crystal & symmetry & system & functional & remark & bulk elastic modulus [GPa] & experiment \\
\hline
ScCu2InO4 & C2/m & - & DFT-PBEsol & - & 140 & - \\
tetragonal Rb₃SbSe₄ & I-42m & - & PET-OMat-S (machine-learned potential) & - & 12 & - \\
hexagonal LiMgC₁₂ & P6/mmm & - & PET-MAD-S 1.6 (machine-learned potential) & - & 141 & - \\
simple cubic selenium & - & at 4.5 GPa & DFT-PBEsol & - & 102 & Se (phase not stated) at ambient pressure: bulk modulus = 9.1 GPa (measurement temperature between 1 and 300 K) \\
orthorhombic AuCdSi₈ & Cmmm & - & PET-OMat-S (machine-learned potential) & doubtful: it relaxed to a cell whose proportions differ from the given one's by over 8% & 83 & - \\
rhombohedral NaYS₂ (sodium yttrium sulfide) & R-3m & - & PET-MAD-S 1.6 (machine-learned potential) & - & 49 & - \\
half-Heusler TiNiSn & F-43m & - & DFT-PBEsol & - & 138 & bulk modulus = 124.9 GPa \\
Te & Pm-3m & - & PET-OMAD-S (machine-learned potential) & - & 50 & Te (P3121): bulk modulus = 23 GPa (298 K) \\
tetragonal In₃Sb₂As & I-4m2 & - & r2SCAN+D4 & - & 49 & - \\
cubic Mo₃TlN & Pm-3m & - & DFT-PBE & - & 229 & - \\
cubic Li₂Se (lithium selenide) & Fm-3m & - & DFT (LDA) & - & 39 & - \\
monoclinic WMoGe₂Si₂ & Cm & - & PET-OMat-S (machine-learned potential) & - & 182 & - \\
orthorhombic Fe₂PtPd₂Ni₃ & Pmm2 & - & EAM (force field) & - & 165 & - \\
monoclinic SnSi₅C₆ & Cm & - & PET-OMAD-S (machine-learned potential) & - & 196 & - \\
rutile (titanium dioxide) & - & - & DFT-PBE & - & 209 & bulk modulus = 209 GPa (rutile, from high-pressure experiments) \\
tetragonal HfPb₄Ge₅ & I-4 & - & PET-OMat-S (machine-learned potential) & - & 40 & - \\